* wurtzite MgO (P63mc), (10-10) surface, 14.3 Å film: r²SCAN specific surface energy 1.5 J/m2; vs experiment: MgO (Fm-3m): mean surface energy = 1 J/m² (298 K, in vacuum or inert gas)
* Sb₄SSe₂Te₃ (Cm): PBE+D3(BJ) V/N 28 Å3/atom
* GeSiO₄ (P2₁), neutral point defect V_O (site 4 of 4), 24-atom cell, from the pure elements: LAK (remark: doubtful: it includes the strain energy of another functional's geometry) ΔEf 4.1 eV
* tetragonal tungsten disilicide, neutral point defect V_Si, 27-atom cell, Si-rich: PBEsol (remark: doubtful: it includes the strain energy of another functional's geometry) ΔEf 2.9 eV
* GeSi3C4 (P3m1), B substituting for C (site 4 of 4), 1 in 16: PBEsol cell parameter a 3.123 angstrom, lattice parameter c 10.28 angstrom, doped-site bond distance d_avg, averaged over the 4 nearest neighbours 1.955 angstrom, volumetric strain based on volume per atom 1.352 %
* HfTiN₂ (P2/m), point defect W_Ti (site 2 of 2), 1 in 6: PBE substitution energy 3.4 eV
* HfZrS₄ (P3̄m1): HSE06@PBE calculated largest Eg near the Fermi energy 1.870 eV, calculated highest occupied to lowest unoccupied eigenvalue gap 1.870 eV
* α-sodium metaaluminate, neutral point defect V_Al, under +1.2% of biaxial strain in the (0001) plane (on the ordered crystal's own axes), 28-atom cell: PBE net spin magnetic moment per cell 3 Bohr magnetons, largest on-site spin moment 0.242 Bohr magnetons
* TiMo₃C₂N₂ (112̄0) (P3̄m1), 7.1 Å film: MACE-MPA-0 (machine-learned potential) specific surface energy 2.3 J/m2
* In₂GaSb₃ (P3m1), point defect Hf_In (site 2 of 2), 1 in 8: PBEsol near-Fermi-level density of states (DOS, window half-width ≈ 0.4 eV) 0.266 states/eV per atom
* rock-salt aluminum nitride, point defect Ga_Al, 1 in 16: PET-MAD-S 1.6 (machine-learned potential) substitution energy 2.6 eV
* Pb₆S₃SeTe₂ (P2/m): PBE (remark: doubtful: the gap is so narrow that the bands may be inverted) hole effective mass mh* harmonically averaged over directions 0.126 m_e
* dhcp Al (P63/mmc), neutral Al vacancy (site 1 of 2), 36-atom cell, from the pure elements: MEAM (force field) ΔEf 0.6 eV
* hafnium germanate (Pc): PBE V/N 11 Å3/atom; vs experiment: HfGeO4 (I41/a): volume = 10.34 Å³/atom (diffraction)
* SnCSi₆ (R3m): PBE V/N 19 Å3/atom
* ZnCdTi2O6 (R3), neutral Zn vacancy, 40-atom cell: PBEsol+U net spin magnetic moment per cell 1.958 Bohr magnetons, largest on-site spin moment 0.115 Bohr magnetons
* Nb₂ZrTiO₈ (I4̄2m): MACE-MPA-0 (machine-learned potential) E_f -2.9 eV/atom
* MoWO₄Cl₄ (Pm): rev-vdW-DF2 (remark: doubtful) mean separation ⟨d⟩ between tungsten and its 2 closest neighbors 1.783 angstrom
* Pb3S2Se (P-3m1), neutral Pb-on-Se antisite, 36-atom cell, from the pure elements: PBEsol (remark: doubtful) ΔEf 2.9 eV
* fluorite-type AuIn₂ (1 1 1), 7.7 Å film: LDA calculated band gap 0.0 eV; vs experiment: bulk AuIn2 (Fm-3m): band gap = 0 eV (a metal, no gap)
* alpha-NaFeO2-type potassium bismuth sulfide (112̄0), 12.3 Å film: LDA calculated min. direct gap 1.801 eV; vs experiment: bulk KBiS2 (alloy, Fm-3m): band gap = 1.23 eV (diffuse reflectance)
* α-gallia (0001), 4.5 Å film: HSE06@PBE calculated min. direct gap 4.040 eV; vs experiment: bulk Ga2O3 (α (corundum), R-3c): smallest direct gap = 5.3 eV
* HfZr₂Ti₂N₅ (Cm), point defect O_N (next to 1 Hf, 1 Ti and 4 Zr), 1 in 15: PBE (remark: doubtful: it includes the strain energy of another functional's geometry) substitution energy -1.5 eV
* In₂Ga₂P₃Bi (0 1 0) (Cm), 8.2 Å film: PBEsol average nearest-neighbor distance 2.444 angstrom, slab thickness d between the centres of the outermost atoms 7.463 angstrom, shortest interatomic contact 2.333 angstrom
* Pb₅S₄Se (1 0 0) (I4/mmm), 4.2 Å film: vdW-DF-C09 valence band maximum below the vacuum level 4.8 eV
* Ga₅PAs₄ (Cm), neutral point defect P_As (site 4 of 4), 30-atom cell: LDA calculated largest Eg near the Fermi energy 0.667 eV, calculated highest occupied to lowest unoccupied eigenvalue gap 0.667 eV; vs experiment: undoped GaP0.2As0.8 (alloy, F-43m): band gap = 1.65 eV (300 K, direct, electroreflectance)
* orthorhombic zinc germanium nitride (1 0 0), 13.5 Å film: PBE conduction band minimum below the vacuum level 4.3 eV
* LiBiHfTiO6 (R3): PBEsol electron effective mass 0.85 m_e
* SrBaRhO₄ (I4mm): SCAN near-Fermi-level density of states (DOS, window half-width ≈ 0.4 eV) 0.375 states/eV per atom
* PdSn₄ (Ccce): WC near-Fermi-level density of states (DOS, window half-width ≈ 0.4 eV) 0.396 states/eV per atom
* SnSi₄C₃Ge₂ (Cm), point defect Al_Si (site 4 of 4), 1 in 12: PBEsol near-Fermi-level density of states (DOS, window half-width ≈ 0.4 eV) 0.184 states/eV per atom
* cubic gallium antimonide (1 1 0), 8.8 Å film: PBE average nearest-neighbor distance 2.677 angstrom, slab thickness d between the centres of the outermost atoms 7.167 angstrom, shortest interatomic contact 2.665 angstrom